First-principles data

With MACE-MPA-0 (machine-learned potential), we obtain for hexagonal Nb-Ni compound NbNi3 in P6_3/mmc a second-order elastic constant C44 of 88.73 GPa, a νH of 0.314, a longitudinal acoustic velocity (polycrystalline average) of 6.276 km/s, a transverse sound velocity vt of the polycrystalline aggregate of 3.268 km/s and a Debye temperature from elastic constants of 469.9 K.

Calculations on tetragonal AgCuHgGeS4 in I-4 (constrained to the AgCuHgSnS4 lattice) with B3PW91 yield a computed Eg (direct) of 1.234 eV.

Calculations on orthorhombic CaCdF4 (calcium cadmium fluoride) in Pmmn (periodic 2/2 multilayer) with PET-MAD-S 1.6 (machine-learned potential) yield a modulus of rigidity (Hill average) of 32.97 GPa, a VRH-averaged elastic modulus E of 88.88 GPa, a νH of 0.348, a longitudinal acoustic velocity (polycrystalline average) of 5.434 km/s, a transverse sound velocity vt of the polycrystalline aggregate of 2.626 km/s and a Debye temperature from elastic constants of 371.6 K.

Calculations on rhombohedral Cd2Mg2SeTe3 in R3m with hybrid DFT (HSE06) yield a volume of 33 Å^3/atom.

Calculations on tetragonal K2Ba2BiSb (potassium barium bismuth antimonide) in P-4m2 (-1.5% equibiaxial strain in (100)) with DSH yield a computed energy band gap of 1.9 eV.

With DFT (r2SCAN), we obtain for triclinic Ge2Al3GaO8 in P1 a mean clamped-ion dielectric constant of 3.204 and an isotropically averaged refractive index n(λ → ∞) of 1.790.

With PET-OMat-S (machine-learned potential), we obtain for rhombohedral Pb4CdSTe4 in R3m a second-order elastic constant C44 of 10.78 GPa, a νH of 0.409, a longitudinal acoustic velocity (polycrystalline average) of 2.500 km/s, a transverse sound velocity vt of the polycrystalline aggregate of 0.980 km/s and a Debye temperature from elastic constants of 103.8 K.

Calculations on tetragonal MgAt2 in P4_2/nmc with r2SCAN+D3(BJ) yield a formation enthalpy of -1.2 eV/atom.

Calculations on monoclinic KLaSn2O6 (potassium lanthanum tin oxide) in C2/m with DFT-PBEsol (remark: doubtful) yield an orientationally averaged effective hole mass (harmonic average) of 4.699 m_0.

Calculations on monoclinic SbGaTe3 in P2_1/m with MACE-MPA-0+D3(BJ) (machine-learned potential) yield a volume of 31 Å^3/atom.

Calculations on tetragonal Ni-Ga-Al compound Ni2GaAl in P4/mmm with DFT (r2SCAN) yield a theoretical density of 7.519 g/cm3, a mean nearest-neighbour (NN) spacing of 2.485 Å, a lattice constant a of 2.891 Å, a c-axis length of 5.658 Å and a shortest Ni–X distance (X any atom) of 2.484 Å.

With GW (G₀W₀@HSE06), we obtain for rhombohedral GaAl3N4 (gallium aluminum nitride) in R3m (under 12 GPa pressure) a computed Eg (direct) of 5.534 eV. Experimentally, Al0.75Ga0.25N (alloy, wurtzite, P63mc) has a band gap of 5.25 eV (film, 300 K, deep-UV photoluminescence).

Calculations on rock-salt NbC in Fm-3m with DFT (r2SCAN) yield an electronic DOS in a window of about ±0.2 eV centered on the Fermi energy of 0.352 states/eV per atom and a mean Fermi velocity ⟨vF⟩ of 8.441 10⁵ m/s.

Calculations on tetragonal Zr-Ir-Cu-Zn compound ZrIrCuZn in I-4m2 with r2SCAN+D3(BJ) yield an electronic DOS in a window of about ±0.2 eV centered on the Fermi energy of 0.484 states/eV per atom and a mean Fermi velocity ⟨vF⟩ of 3.424 10⁵ m/s.

Calculations on rhombohedral Ti2CAs in R3m with DFT-PBEsol yield a compression modulus of 177 GPa.

With r2SCAN+SOC, we obtain for Ba2SrSc in P4mm a volume of 50 Å^3/atom.